Computed values

hybrid DFT (HSE06) run on Ca₃GaO (Pm3̄m), (001) plane strained biaxially by +1.6% (remark: doubtful: the k-mesh, or the interpolation on it, may be too coarse; without LO-TO splitting) finished: highest optical phonon frequency at Γ = 307 cm^-1
DFT-PBEsol run on FeB-type titanium monosilicide (Pnma), +1% equibiaxial strain in (001), other strain components zero (remark: without LO-TO splitting) finished: highest optical phonon frequency at Γ = 447 cm^-1
DFT (r2SCAN) run on SnHfSi2O7 (C2) finished: density = 5.548 g cm⁻³, nearest-neighbor distance averaged over all atoms = 1.723 Å, unit cell dimension a = 7.013 Å, b-axis length = 8.669 Å, length of lattice vector c = 4.661 Å, conventional unit cell angle β = 100.5 °
PET-OMAD-S (machine-learned potential) run on GaSe₂Y₃ (Immm), (001) plane strained biaxially by -2% (remark: without LO-TO splitting) finished: highest optical phonon frequency at Γ = 223 cm^-1
DFT (r2SCAN) run on AlPd₂Zn (P4/mmm) finished: ρ_0λ within the basal plane = 8.433 10⁻¹⁶ Ω m², c-axis resistivity–mean free path product = 8.439 10⁻¹⁶ Ω m²
PBEsol+U run on AuO₂Sc (P6₃/mmc) finished: static dielectric constant = 15.1
hybrid DFT (HSE06) run on GeRb₂Te₄Zn (I4̄2m) (remark: without LO-TO splitting) finished: highest optical phonon frequency at Γ = 240 cm^-1
DFT-PBEsol run on Fe₂Mn₂NiPd (P2/m) (remark: doubtful: two programs disagree under PBEsol) finished: volume = 11.2 Å^3/atom
RPA@r²SCAN run on GaRhRuZr (F4̄3m) finished: ΔE_f = -0.83 eV per atom
TPSS run on Cu₆NiZn (P4/mmm) (remark: doubtful: it includes the strain energy of another functional's geometry) finished: ΔE_f = -0.03 eV per atom
DFT (r2SCAN) run on Al₂As₄In₄NSb (Pm), +1.5% strain along the [100] axis, no transverse cell relaxation finished: energy relative to the unstrained structure = 1.957 meV/atom, σ_uniaxial (tensile > 0) = 1.663 GPa
RS-DDH run on BeTe (beryllium telluride) (P4₂/mnm), at 4 gigapascals finished: calculated direct band gap = 2.849 eV [measured: BeTe (zinc blende, F-43m) at ambient pressure: smallest direct gap = 4.1 eV (300 K, optical reflection)]
CHGNet 0.3.0 (machine-learned potential) run on BaCa₂O₂SrTe₂ (P3m1), (0001) plane strained biaxially by +1.2% finished: energy relative to the unstrained structure = 1.362 meV/atom, average of the two in-plane principal stresses (tension taken as positive) = 0.599 GPa
GFN1-xTB (tight binding) run on B2AsP (P3m1), 3 + 3 superlattice finished: volume = 12.5 Å^3/atom
DFT-PBEsol run on CuMoRhW (Pmmm) finished: ΔE_f = 0.09 eV per atom
MS2 run on Br₆Li₂RbSb (R3̄) finished: directional harmonic mean hole mass ⟨1/m_h*⟩⁻¹ = 3.111 m0
DFT-PBEsol run on SSeTe₂Ti₂ (Imm2) finished: volume = 24.1 Å^3/atom
DFT (r2SCAN) run on Ca2Co2Ge2C (C2/m) finished: average DOS within approximately ±0.2 eV of the Fermi level = 0.548 states/eV per atom
DFT-PBEsol run on AuInNi (Imma), uniaxially strained by +1% along [010] (remark: without LO-TO splitting) finished: highest optical phonon frequency at Γ = 253 cm^-1
DFT-PBEsol run on Cl₂CsILi₂ (P2₁/m) finished: static dielectric constant = 6.8
MN15-L run on AlGa₄Sb₅ (Imm2), +2.25% shear, axes [001] and [010] finished: calculated direct band gap = 1.025 eV [measured: Al0.2Ga0.8Sb (alloy, F-43m): band gap = 0.94 eV (300 K, cast ingot, p-type 8.6e17 to 2.8e18 cm-3, optical)]
LAK run on Ge₃Si (R3m) finished: calculated band gap E_g = 0.99 eV
OFR2 run on Hf2N2S (P-3m1), at 2 GPa finished: calculated direct band gap = 2.041 eV
hybrid DFT (HSE06) run on HfV3C2N2 (Pmmm) finished: average DOS within approximately ±0.2 eV of the Fermi level = 0.236 states/eV per atom
HISS run on IrRuSc₃Tl (I4/mmm) finished: average DOS within approximately ±0.4 eV of the Fermi level = 0.199 states/eV per atom, highest Gamma-point phonon wavenumber of the calculated cell = 358.6 cm^-1, mixing energy relative to Sc₃Ru₂Tl and Sc₃Ir₂Tl in the P4/mmm structure = -32.76 meV/atom
TASK run on K₂PtS₂ (Immm), (010) plane strained biaxially by +2% finished: calculated direct band gap = 2.320 eV
DFT-PBEsol run on scheelite lutetium orthovanadate, at 20 gigapascals finished: volume = 10.1 Å^3/atom [measured: LuVO4 (I41/amd) at ambient pressure: volume = 12.80 Å³/atom (298 K, diffraction)]
GFN1-xTB (tight binding) run on Si₇Sn₃ (R3m) finished: wavenumber of the lowest-lying optical phonon at the Brillouin zone centre (negative if imaginary) = 27.70 cm^-1
hybrid DFT (HSE06) run on tetragonal zircon BiVO4 (I41/amd) finished: calculated band gap E_g = 3.76 eV
DFT (r2SCAN) run on Au₅Os (Cmmm) finished: average DOS within approximately ±0.2 eV of the Fermi level = 0.684 states/eV per atom
SevenNet-l3i5+D3(BJ) (machine-learned potential) run on 3R-CCl₂Lu₂, at 3 gigapascals finished: volume = 19.0 Å^3/atom
BEEF-vdW run on ZnSiO₃ (zinc metasilicate) (P1̄) (remark: doubtful) finished: directional harmonic mean hole mass ⟨1/m_h*⟩⁻¹ = 2.582 m0